Simulation summary

* C8H9NSe (P-1), +0.75% biaxial strain in the (001) plane: rVV10 lattice constant a 6.085 Å, lattice constant b 7.945 Å, lattice constant c 8.555 Å, density 1.679 g/cm³, mean distance to the nearest neighbour 1.159 Å, shortest distance from N to its first shell of neighbours 1.040 Å
* NiLiI4 (P2/m): LDA net moment 0.1 μB/atom
* CaF2 (Pnma): HSE06 calculated band gap 9.9 eV; vs lab value: CaF2 (fluorite, Fm-3m): band gap 12.2 eV (low temperature)
* C10H22Cl4Se2Sn (C2/c): r²SCANh calculated smallest direct gap 3.978 eV
* TiMg6O8 (Fm-3m), +1% uniaxial strain along [001]: HSE06 (remark: without LO-TO splitting) top optical phonon 684 cm-1
* PtZr2S4Se2 (Cm): B3LYP calculated band gap 1.9 eV
* IrO3 (R-3c): LDA density of states within about 0.4 eV of the Fermi level 0.562 states/eV per atom
* AlGa6P6As (R3m), at 1 GPa: HSE06 change in volume -0.866 %
* Ti8SiC3 (R-3m): GGA-PBEsol reflectance at 589 nm 45.83 %, refractive index at 589 nm 2.809, refractive index at 193 nm 1.311, extinction coefficient at 193 nm 2.383
* SbGaO2S (P4mm): LDA hole mass (harmonic mean over directions) 0.523 m_e, shear modulus (Hill average) 41.31 GPa, Young's modulus (Hill average) 110.4 GPa, elastic constant C11 197.4 GPa, elastic constant C12 133.5 GPa
* A15 PtMo3 (Pm-3n), +2% biaxial strain in the (001) plane: MACE-MPA-0 (machine-learned potential) volume 16 Å³/atom; vs lab value: unstrained PtMo3 (Pm-3n): volume 15.50 Å³/atom (diffraction)
* ZnPt2Fe (P4/mmm): GGA-PBEsol energy of formation -0.4 eV/atom